Simulation summary

Task: estimate the HSE06@PBE result for a (100)-oriented film of InGa₂P₂As (≈8-Å-thick layer, indices in the ordered crystal's lattice basis).
Answer: theoretical min. direct gap 2.021 eV

Q: What does HSE06+D3(BJ) give for the BaAgAs(112̄0) surface (P6₃/mmc, No. 194) (11.4-Å-thick slab)?
A: The theoretical min. direct gap is 0.621 eV.

Q: What does PBE0@PBE give for the ilmenite-type ZnSnO₃(0001) surface (9.5-Å-thick slab)?
A: The theoretical min. direct gap is 4.410 eV.
Experimentally, bulk ZnSnO3 (R-3) has a band gap of 3.7 eV (powder, optical absorption).

Task: estimate the PBE0@PBE result for a sheet of 1T-HfS2 (P-3m1) (5 layers).
Answer: theoretical min. direct gap 3.521 eV

Task: estimate the HSE06@PBE result for the ordered Si₀.₅Ge₀.₅(100) surface (Pmma, No. 51) (H-terminated 4.0 Å slab).
Answer: theoretical min. direct gap 2.848 eV

Task: estimate the HSE06@PBE result for a 2D sheet of MoSTe (Cm, No. 8) (2-layer stack).
Answer: theoretical min. direct gap 1.465 eV

Q: What does DFT (LDA) give for a 2D sheet of InSe (R3m, No. 160) (3-layer stack)?
A: The theoretical min. direct gap is 0.822 eV.
Measurements on bulk InSe (rhombohedral, R3m) find a smallest direct gap of 1.35 eV.

Task: estimate the GLLB-SC result for a 2D sheet of WMoSSe₃ (Cm, No. 8) (2-layer stack).
Answer: theoretical min. direct gap 1.947 eV